At the PBE+D3(BJ) level, CsI (space group Fm-3m) shows a computed minimum direct band gap of 4.042 eV. Experimentally, CsI (Pm-3m) has a band gap of 6.2 eV. At the HSE06@PBE level, TlF-II shows a computed minimum direct band gap of 3.825 eV. According to HSE06@PBE, magnesium zinc oxide (MgZnO2) (space group R-3m) has a computed minimum direct band gap of 5.151 eV. In the lab, MgZnO2 (alloy, P63mc) shows a band gap of 4.5 eV (film). At the HSEsol level, an isolated sheet of bismuth aluminum sulfide (BiAlS3) (space group P3m1) (1L nanosheet) shows a computed minimum direct band gap of 2.618 eV. At the r²SCAN level, AlGa3N2P2(010) (space group Cm) (film thickness 7.0 Å) shows a computed minimum direct band gap of 2.024 eV. At the LDA level, TiO2-B shows a computed minimum direct band gap of 2.828 eV. As measured, TiO2 (anatase, I41/amd) has a smallest direct gap of 3.5 eV. According to HSE06@PBE, CsLiBr2 (space group P4/nmm) has a computed minimum direct band gap of 5.498 eV. At the HSE06@PBE level, the (100) surface of HgMg2SeTe2 (space group Imm2) (6.7 Å film) shows a computed minimum direct band gap of 2.320 eV. According to HSE06, AlGa4P2As3 (space group I-4m2) has a computed minimum direct band gap of 2.080 eV. At the HSE06 level, the (110) surface of NaI (space group Fm-3m) (11.3 Å film) shows a computed minimum direct band gap of 4.179 eV. When bulk NaI (Fm-3m) is measured, the band gap is 5.9 eV (300 K, Tl-activated scintillator). At the HSE06@PBE level, Ruddlesden-Popper PbBa2O4(001) (film thickness 6.7 Å) shows a computed minimum direct band gap of 2.998 eV. According to LDA, zinc-blende SiGe(110) (H-terminated 7.9 Å slab) has a computed minimum direct band gap of 1.166 eV.